Q: What does DFT (r2SCAN) give for Y2CuAg in No. 123?
A: The mean atomic volume is 22 Å^3/atom.

Task: estimate the DFT (r2SCAN) result for La3Pt8Bi in No. 160.
Answer: mean atomic volume 20 Å^3/atom

Task: estimate the DFT (r2SCAN) result for KNiTiS3 in No. 11.
Answer: mean atomic volume 20 Å^3/atom

Task: estimate the r2SCAN+rVV10 result for RbCdSb in No. 129.
Answer: mean atomic volume 34 Å^3/atom

Q: What does DFT (r2SCAN) give for YPd2Au6 in C2/m?
A: The mean atomic volume is 18 Å^3/atom.

Q: What does r2SCAN+rVV10 give for CHO in No. 2?
A: The mean atomic volume is 9 Å^3/atom.
Experimentally, CHO (P-1) has a volume of 9.64 Å³/atom (160 K, diffraction).

Q: What does DFT (r2SCAN) give for KFeTiSe3 in No. 11?
A: The mean atomic volume is 24 Å^3/atom.

Task: estimate the DFT (r2SCAN) result for LaIr2B2N in No. 139.
Answer: mean atomic volume 13 Å^3/atom

Q: What does DFT (r2SCAN) give for Hf2Nb2Al3 in No. 191?
A: The mean atomic volume is 18 Å^3/atom.

Task: estimate the r2SCAN+rVV10 result for Ba8BiP4 in C2/m.
Answer: mean atomic volume 48 Å^3/atom

Q: What does DFT (r2SCAN) give for FeRh4CuIn2 in P4/mmm?
A: The mean atomic volume is 15 Å^3/atom.

Task: estimate the r2SCAN+U result for ZnCrSF5 in No. 1.
Answer: mean atomic volume 16 Å^3/atom

Task: estimate the DFT (r2SCAN) result for Pd8Al2Ge in No. 12.
Answer: mean atomic volume 15 Å^3/atom

Q: What does DFT (r2SCAN) give for Ti2FeNi in P4/mmm?
A: The mean atomic volume is 13 Å^3/atom.

Task: estimate the r2SCAN+U result for Li2ScPuO6 in R3.
Answer: mean atomic volume 11 Å^3/atom

Q: What does DFT (r2SCAN) give for Rh3Ga in Pmmn?
A: The mean atomic volume is 14 Å^3/atom.

Task: estimate the DFT (r2SCAN) result for YMg2P2 in P-3m1.
Answer: mean atomic volume 20 Å^3/atom

Q: What does DFT (r2SCAN) give for Li5PS4Cl2 in Amm2?
A: The mean atomic volume is 19 Å^3/atom.

Task: estimate the DFT (r2SCAN) result for LaPtIn in No. 62.
Answer: mean atomic volume 24 Å^3/atom

Task: estimate the DFT (r2SCAN) result for Ba3Pd8Ag in No. 160.
Answer: mean atomic volume 21 Å^3/atom

Q: What does DFT (r2SCAN) give for AcThPt2 in R-3m?
A: The mean atomic volume is 28 Å^3/atom.

Task: estimate the r2SCAN+U+rVV10 result for K2VBr4Cl2 in No. 12.
Answer: mean atomic volume 28 Å^3/atom

Q: What does DFT (r2SCAN) give for Na3CrPu2Se6 in No. 12?
A: The mean atomic volume is 25 Å^3/atom.

Q: What does DFT (r2SCAN) give for Li6ZnF8 in No. 225?
A: The mean atomic volume is 9 Å^3/atom.